According to HSE06, RuWO₅ [I4mm, #107] (remark: doubtful; without LO-TO splitting) has a top zone-centre optical mode of 1030 1/cm.

At the HSE06 level, LaIrSiN [P4/nmm] (remark: without LO-TO splitting) shows a top zone-centre optical mode of 833 1/cm.

At the PBEsol level, ordered Mg₀.₇₅Cd₀.₁₂₅Zn₀.₁₂₅Se [P4/mmm, #123] (remark: without LO-TO splitting) shows a top zone-centre optical mode of 233 1/cm.

At the HSE06 level, CaLa₂Zn [P4/mmm, #123] (remark: without LO-TO splitting) shows a top zone-centre optical mode of 142 1/cm.

According to r2SCAN, marcasite-type FeSe2 [Pnnm] (+1% biaxial strain in the (010) plane) (remark: without LO-TO splitting) has a top zone-centre optical mode of 311 1/cm.

At the HSE06 level, ordered Cd₀.₄Zn₀.₆Se₀.₆Te₀.₄ [R3m, #160] (remark: without LO-TO splitting) shows a top zone-centre optical mode of 230 1/cm.

At the HSE06 level, La3P2Se [Immm] (remark: without LO-TO splitting) shows a top zone-centre optical mode of 263 1/cm.

At the PET-OMAD-S (machine-learned potential) level, Be₂RuH₆ [Fm3̄m, #225] (remark: without LO-TO splitting) shows a top zone-centre optical mode of 2207 1/cm.

At the PBEsol level, SrMgGa₃ [I4̄m2, #119] (on the lattice of SrMgAl3) (remark: without LO-TO splitting) shows a top zone-centre optical mode of 225 1/cm.

According to AM05, B4P2BiSb [P-4m2] (remark: without LO-TO splitting) has a top zone-centre optical mode of 703 1/cm.

As measured, unstrained WP2 (C2/m) has a highest zone-centre phonon of 508 cm⁻¹ (single crystal, Raman scattering). According to PET-OMat-S (machine-learned potential), monoclinic tungsten diphosphide (+3% biaxial strain in the (100) plane) (remark: without LO-TO splitting) has a top zone-centre optical mode of 460 1/cm.

At the r2SCAN level, MgHf2Au3 [P4/mmm] (at 2.5 GPa) (remark: without LO-TO splitting) shows a top zone-centre optical mode of 243 1/cm.

At the HSE06 level, ordered HfSi₀.₅Ge₀.₅O₄ [I4̄m2, #119] (remark: without LO-TO splitting) shows a top zone-centre optical mode of 993 1/cm.

At the PET-MAD-S 1.6 (machine-learned potential) level, MgSn₅ [P6̄2m, #189] (+2.25% uniaxial strain along [0001]) (remark: without LO-TO splitting) shows a top zone-centre optical mode of 147 1/cm.

According to r2SCAN, SrNa₂SiS₃Se [P1, #1] (on the lattice of SrAg2SiS3Se) (remark: without LO-TO splitting) has a top zone-centre optical mode of 503 1/cm.

According to Stillinger-Weber (force field), ordered Zn₀.₅Cd₀.₅Se₀.₂₅S₀.₇₅ [P1, #1] (remark: without LO-TO splitting) has a top zone-centre optical mode of 466 1/cm.